DFT results

## La3Sc (space group #221)
GGA-PBEsol results
enthalpy of formation: 0.03 eV/atom

## W3SeS5, two-dimensional crystal
SCAN results
enthalpy of formation: -0.78 eV/atom

## ilmenite-type lithium metaarsenate
SevenNet-l3i5 (machine-learned potential) results
enthalpy of formation: -1.57 eV/atom

## SnGeS2 (space group Cm)
revPBE results
remark: doubtful: it includes the strain energy of another functional's geometry
enthalpy of formation: -0.24 eV/atom

## Hf6TaC7 (space group #12)
GGA-PBEsol results
remark: doubtful: it includes the strain energy of another functional's geometry
enthalpy of formation: -0.97 eV/atom

## K2Li8TaNbO10 (space group P1)
MACE-MPA-0 (machine-learned potential) results
enthalpy of formation: -2.36 eV/atom

## aurivilliusite (Hg2OI)
MACE-MPA-0 (machine-learned potential) results
remark: doubtful: it includes the strain energy of another functional's geometry
enthalpy of formation: -0.39 eV/atom

## ordered CsCd0.5Hg0.5Br3 (space group #164)
GGA-PBEsol results
enthalpy of formation: -1.29 eV/atom

## PtNiSi2 (space group #26)
GGA-PBE results
enthalpy of formation: -0.59 eV/atom

## ordered Hf0.5Ti0.5ZrNbN3 (space group #38)
PET-MAD-S 1.6 (machine-learned potential) results
enthalpy of formation: -1.68 eV/atom

## 2H-VTe2 (space group P63/mmc)
PET-OMat-S (machine-learned potential) results
remark: doubtful: it includes the strain energy of another functional's geometry
enthalpy of formation: -0.31 eV/atom

## Ti3Mo3Co7 (space group #160)
GGA-PBEsol results
enthalpy of formation: -0.22 eV/atom

## B2CTe (space group #156)
r²SCAN results
remark: doubtful: it includes the strain energy of another functional's geometry
enthalpy of formation: 0.79 eV/atom

## ordered GaP0.2As0.4Sb0.4 (space group #160)
r²SCAN results
enthalpy of formation: -0.32 eV/atom

## ordered In0.2Ga0.2Al0.6Sb (space group #8)
PET-MAD-S 1.6 (machine-learned potential) results
enthalpy of formation: -0.25 eV/atom

## ScInAl2O6 (space group #8)
LDA results
remark: doubtful: it includes the strain energy of another functional's geometry
enthalpy of formation: -3.02 eV/atom

## ordered KAl0.5In0.5Te2 (space group #121)
LDA results
enthalpy of formation: -0.74 eV/atom

## ordered In0.5Ga0.5S0.75Te0.25 (space group #8)
PBE+D3(BJ) results
enthalpy of formation: -0.52 eV/atom

## MoSe2 (space group P21/m), sheet, 1 layer
LDA results
remark: doubtful: it includes the strain energy of another functional's geometry
enthalpy of formation: -0.56 eV/atom

## InGa3O6 (space group R3)
GGA-PBE results
enthalpy of formation: -1.71 eV/atom

## hexagonal lanthanum sesquioxide
PBE+D3(BJ) results
remark: doubtful: it includes the strain energy of another functional's geometry
enthalpy of formation: -3.42 eV/atom
observed: formation enthalpy -1793 kJ/mol (trigonal)

## Al4BAs5 (space group #44)
PBE+D4 results
remark: doubtful: it includes the strain energy of another functional's geometry
enthalpy of formation: -0.24 eV/atom

## β-Nb2N (space group P-31m)
GGA-PBEsol results
remark: doubtful: it includes the strain energy of another functional's geometry
enthalpy of formation: -1.09 eV/atom
observed: formation enthalpy -255.6 kJ/mol, or -0.8832 eV/atom (298.15 K, combustion bomb calorimetry)

## YRe2GeC (space group #63)
PET-OMat-S (machine-learned potential) results
enthalpy of formation: -0.30 eV/atom

## Sc4AlInN6 (space group #12)
MACE-MPA-0 (machine-learned potential) results
enthalpy of formation: -1.41 eV/atom

## W2MoSiGe5 (space group #5)
GGA-PBEsol results
enthalpy of formation: -0.09 eV/atom

## ScTaO4 (scandium orthotantalate) (space group #36)
LDA results
remark: doubtful: it includes the strain energy of another functional's geometry
enthalpy of formation: -3.41 eV/atom

## NiSb2O4 (space group P42/mbc)
GGA-PBE results
remark: not the ground state; doubtful: it includes the strain energy of another functional's geometry
enthalpy of formation: -0.94 eV/atom

## ordered Bi2S0.5Se2.5 (space group #6)
r2SCAN+D3(BJ) results
remark: doubtful: it includes the strain energy of another functional's geometry
enthalpy of formation: -0.44 eV/atom

## BaAl2TiO6 (space group R-3)
r²SCAN results
remark: doubtful: it includes the strain energy of another functional's geometry
enthalpy of formation: -3.31 eV/atom

## CaAg2P2 (space group #139)
SevenNet-l3i5 (machine-learned potential) results
enthalpy of formation: -0.42 eV/atom

## Al6P3SbAs2 (space group #5)
PET-MAD-S 1.6 (machine-learned potential) results
enthalpy of formation: -0.58 eV/atom